At the DFT-r2SCAN level, CsAgF6 (R-3) shows a volume of 17 Å³ per atom.
According to DFT-r2SCAN, Mg3Mn2N4 (C2/c) has a volume of 11 Å³ per atom.
According to DFT-r2SCAN, Y2MoO5 (Immm) has a volume of 13 Å³ per atom.
At the r2SCAN+rVV10 level, MgZrSnO4 (I4/mmm) shows a volume of 14 Å³ per atom.
According to DFT-r2SCAN, Pd5Ag2Si3 (P1) has a volume of 15 Å³ per atom.
According to r2SCAN+rVV10, Mn7Ge3 (Cmcm) has a volume of 14 Å³ per atom.
According to r2SCAN+rVV10, CuGe2Sb2 (P-3m1) (without spin polarization) has a volume of 24 Å³ per atom.
According to optB86b-vdW, Zn2ScAlS5 (R3m) has a volume of 20 Å³ per atom.
According to DFT-HSE06, cubic CoO (Fm-3m) has a volume of 10 Å³ per atom. As measured, it has a volume of 9.68 Å³/atom (diffraction).
At the r2SCAN+U level, ZnMn3O4 (Pmm2) shows a volume of 13 Å³ per atom.
At the r2SCAN+U level, Mg4VO5 (C2/m) shows a volume of 9 Å³ per atom.
According to DFT-r2SCAN, InTi3N3 (P4/nmm) has a volume of 12 Å³ per atom.
At the r2SCAN+rVV10 level, Sc2Si2N4Se (P21/c) shows a volume of 14 Å³ per atom.
At the DFT-r2SCAN level, SrSc2S4 (P21/m) shows a volume of 24 Å³ per atom. When SrSc2S4 (Pnma) is measured, the volume is 21.44 Å³/atom (diffraction).
According to DFT-r2SCAN, Sr2Gd2O5 (Cmcm) has a volume of 16 Å³ per atom.
According to DFT-r2SCAN, Sr3YScAs4 (P21/m) has a volume of 29 Å³ per atom.